DFT results

B12 K1 Sr1 [Fm3̄m] / r²SCAN / atomic volume: 10.6 Å3/atom
ZrIrPdGa [I-4m2] / r²SCAN / atomic volume: 16.0 Å3/atom
As4 Pt3 Rh1 Sr2 [P4̄m2] / r²SCAN / atomic volume: 19.8 Å3/atom
Ni6 P4 Si2 Sr3 [Immm] / r²SCAN / atomic volume: 16.6 Å3/atom
Ir1 Ta6 W5 [Immm] / r²SCAN / atomic volume: 16.6 Å3/atom
In2 Sn1 Zn1 [P4/mmm] / r²SCAN / atomic volume: 23.8 Å3/atom
F9 Li4 V2 [P3̄c1] / r²SCAN+U / atomic volume: 10.0 Å3/atom
C₂H₈NNaO₆P₂ [P1̄] / r²SCAN+rVV10 / atomic volume: 9.3 Å3/atom; vs observed: volume = 9.62 Å³/atom (298 K, diffraction)
CaSc4Al5 [P4/mmm] / r²SCAN / atomic volume: 20.2 Å3/atom
Ca3Ce2PuP6 [C2/m] / r²SCAN / atomic volume: 24.5 Å3/atom
In2 Ta3 Te6 [R32] / r²SCAN+rVV10 / atomic volume: 28.2 Å3/atom
Cu2SF [Imma] / r²SCAN / atomic volume: 13.9 Å3/atom
P4 Sc1 Y1 Zr2 [P2/m] / r²SCAN / atomic volume: 19.5 Å3/atom
Cr2 K2 Se6 Ti1 [C2/m] / r²SCAN+rVV10 / atomic volume: 24.6 Å3/atom
Ag2 S4 Sb1 Sn1 [Pmn2₁] / r²SCAN+rVV10 / atomic volume: 20.8 Å3/atom
Cu2PtSe4 [Imma] / r²SCAN / atomic volume: 19.9 Å3/atom